{"formula": "TiRb2ClBr5", "sg": "No. 107", "case": "lattice fixed to that of Rb2ZrClBr5", "xc": "hybrid DFT (HSE06)", "calculated band gap E_g [eV]": 2.80}
{"formula": "YNaK2Cl6", "sg": "No. 148", "case": "+3% (0001) biaxial strain", "xc": "hybrid DFT (HSE06)", "calculated band gap E_g [eV]": 6.49}
{"formula": "ZnCN2 (zinc carbodiimide)", "sg": "No. 166", "xc": "r²SCAN+rVV10", "calculated band gap E_g [eV]": 2.47, "lab value": "ZnCN2 (I-42d): band gap 4.32 eV (indirect gap)"}
{"formula": "RhSn", "sg": "Pm-3m", "xc": "HSEsol", "calculated band gap E_g [eV]": 0.00}
{"formula": "LaSc3As4Se4", "sg": "Pm", "case": "+2.25% biaxial strain in the (010) plane, other dimensions held", "xc": "DFT (r2SCAN)", "calculated band gap E_g [eV]": 0.25}
{"formula": "RhBa4P", "sg": "No. 12", "xc": "v2-sregTM", "calculated band gap E_g [eV]": 0.00}
{"formula": "Al8Cu4Np", "sg": "No. 139", "case": "+3% (001) biaxial strain", "xc": "DFT (r2SCAN)", "calculated band gap E_g [eV]": 0.00}
{"formula": "PdNi2Zr5", "sg": "No. 115", "xc": "DFT (r2SCAN)", "calculated band gap E_g [eV]": 0.00}
{"formula": "CO2 (carbon dioxide)", "sg": "No. 60", "case": "P = 2 GPa", "xc": "DFT (LDA)", "calculated band gap E_g [eV]": 6.68}
{"formula": "AlNiMg2", "sg": "No. 194", "case": "-1.5% [1-100] uniaxial strain", "xc": "DFT-PBEsol", "calculated band gap E_g [eV]": 0.00}
{"formula": "Te2Se", "sg": "R3m", "case": "-2.4% biaxial strain in the (0001) plane", "xc": "M05-2X", "calculated band gap E_g [eV]": 2.53}
{"formula": "Pb2AuPt", "sg": "No. 164", "xc": "WC", "calculated band gap E_g [eV]": 0.00}
{"formula": "Ag2HgSiSe2Te2", "sg": "Pm", "case": "-3.6% uniaxial strain along [001]", "xc": "MS0", "remark": "doubtful: the gap is so narrow that the bands may be crossed or inverted", "calculated band gap E_g [eV]": 0.11}
{"formula": "Bi2WO6 (bismuth tungsten oxide)", "sg": "No. 12", "xc": "hybrid DFT (HSE06)", "calculated band gap E_g [eV]": 3.10}
{"formula": "SrCaAg2AsP", "sg": "P-3m1", "xc": "PBEsol0", "calculated band gap E_g [eV]": 1.15}
{"formula": "C10H22Cl4Se2Sn", "sg": "No. 15", "case": "P = 1 GPa", "xc": "r²SCANh", "calculated band gap E_g [eV]": 3.96}
{"formula": "WV3Ta2", "sg": "No. 166", "case": "-1% (11-20) biaxial strain", "xc": "HISS+SOC", "calculated band gap E_g [eV]": 0.00}
{"formula": "Sr2GeS3", "sg": "No. 15", "case": "lattice fixed to that of Sr2SnS3", "xc": "hybrid DFT (HSE06)", "calculated band gap E_g [eV]": 3.15}
{"formula": "In4Co2Y3", "sg": "No. 174", "xc": "hybrid DFT (HSE06)", "calculated band gap E_g [eV]": 0.00}
{"formula": "C4H7I2NTe2", "sg": "No. 9", "xc": "DD-r²SCANH+SOC", "calculated band gap E_g [eV]": 2.97}
{"formula": "famatinite (Cu3SbS4)", "case": "+0.5% [001] uniaxial strain", "xc": "hybrid DFT (HSE06)", "remark": "doubtful", "calculated band gap E_g [eV]": 0.47, "lab value": "unstrained Cu3SbS4 (famatinite, I-42m): band gap 0.74 eV (298 K)"}
{"formula": "MnGe2O5", "sg": "P-1", "case": "on the lattice of HgGe2O5", "xc": "SCAN", "calculated band gap E_g [eV]": 1.29}
{"formula": "TiZr3Te8", "sg": "No. 166", "case": "P = 1 GPa", "xc": "HSEsol", "calculated band gap E_g [eV]": 0.00}
{"formula": "HfTiCoIn", "sg": "P4mm", "xc": "PBEsol+SOC", "calculated band gap E_g [eV]": 0.00}